compound  space group  experiment  functional  volume [Å³ per atom]
YRuGe  #62  -  DFT (r2SCAN)  18.6
rubidium hexachlorouranate(IV) (Rb2UCl6)  #14  -  r2SCAN+U  34.7
Ni3Ir8  C2/m  -  DFT (r2SCAN)  13.3
Cs3LaBi2Te6  #12  -  r2SCAN+rVV10  41.3
Rb3Sn4Cl12  #204  -  r2SCAN+rVV10  32.7
Sc5Ru4Ga  #123  -  DFT (r2SCAN)  16.8
cubic perovskite CaPdH3  -  -  DFT (r2SCAN)  10.1
RbCuZrSe2S  #63  -  DFT (r2SCAN)  24.3
calcium oxalate (CaC2O4)  #12  -  DFT (r2SCAN)  15.6
Sc4SiAsSe2  #10  -  DFT (r2SCAN)  20.6
niobium indium carbide (Nb2InC)  #166  -  DFT (r2SCAN)  15.9
NaMgPSO3·9H2O  #4  -  r2SCAN+rVV10  9.0
C11H11NO4  #4  -  r2SCAN+rVV10  9.0
Ca3Cr2Si4O14  #15  -  r2SCAN+U  11.6
Sc2Ti4Sn3N3  #15  -  DFT (r2SCAN)  15.2
C9H11AlO2S  #2  volume 11.04 Å³/atom (163 K, diffraction)  r2SCAN+rVV10  10.3